Crystal  Symmetry  Functional  Remark  Result  measured
Ti2GaN MAX phase  -  SCAN  -  bulk modulus B 176 GPa  bulk modulus 189 GPa (powder, synchrotron XRD in a diamond anvil cell to 50 GPa)
α-manganese molybdate  -  HSE06  -  calculated electronic band gap 3.81 eV  -
pyrite-type nickel disulfide  -  rVV10  -  E_f -0.30 eV per atom  formation enthalpy -131.38 kJ/mol (cubic, 298.15 K)
hcp rhenium  P63/mmc, no. 194  RPBE  -  C33 649 GPa; C44 150 GPa; C66 167 GPa  C33 683.5 GPa (hexagonal, single crystal, 298 K), C44 162.5 GPa (single crystal, 300 K), C66 171.4 GPa (hexagonal, single crystal, 298 K)
Cr5B3  I4/mcm, no. 140  BEEF-vdW  -  atomic volume 9.2 A^3/atom  volume 9.18 Å³/atom (diffraction)
B1 lead(II) sulfide  -  HSE06  of the electrons alone, at long wavelengths  n 3.61; optical anisotropy Δn 0.000  refractive index 3.91
θ-Fe4Al13  C2/m  LDA  -  E_f -0.35 eV per atom  -
alpha-beryllium hydride  Ibam, no. 72  BEEF-vdW  -  C33 86.5 GPa; C44 35.5 GPa; C66 14.0 GPa  -
α-beryllium oxide  -  LAK  -  rigidity modulus μ of the isotropic aggregate 171 GPa; isotropic Young's modulus 407 GPa; Poisson's ratio (polycrystalline average) 0.192; C11 464 GPa; C12 114 GPa; C13 82.9 GPa  shear modulus 161.8 GPa (polycrystal, 298 K), Young's modulus 310 GPa (ceramic, 98% BeO), Poisson's ratio 0.201 (isotropic average of measured elastic constants), C11 470 GPa (bromellite, 298 K), C12 127 GPa (bromellite), C13 88.5 GPa (wurtzite, 298 K, ultrasonic)
cubic indium arsenide  F-43m, no. 216  HSE06  -  high-frequency relative permittivity 12.3  electronic permittivity 11.8 (cubic)
scheelite-type europium(II) tungstate  -  PBE0  -  net magnetic moment μ 1.17 μ_B/atom  -
Ba2GdInTe5  Cmc21, no. 36  RPBE  -  lattice constant a 4.653 Å; lattice constant b 21.108 Å; length of lattice vector c 14.545 Å  a = 4.501 Å (153 K, X-ray diffraction, on the paper's own axes)
lithium metagermanate  Cmc21, no. 36  revPBE  the highest of several in any direction  longitudinal-optical (LO) phonon frequency at the Brillouin zone center 839 cm^-1  -
Ba2ZnSi2O7  C2/c, no. 15  r²SCAN+D3  -  atomic volume 14.7 A^3/atom  volume 14.81 Å³/atom (293 K, diffraction)
BeAl2O4  Pnma  BEEF-vdW  -  rigidity modulus μ of the isotropic aggregate 148 GPa; isotropic Young's modulus 361 GPa; Poisson's ratio (polycrystalline average) 0.219; C11 405 GPa; C12 115 GPa; C13 96.3 GPa  shear modulus 158.58 GPa (olivine, 298 K, Hill average from single-crystal constants, ultrasonic pulse), Young's modulus 446 GPa, Poisson's ratio 0.3
AuCu3-type TmIn3  -  PBEsol  -  E_f -0.43 eV per atom  -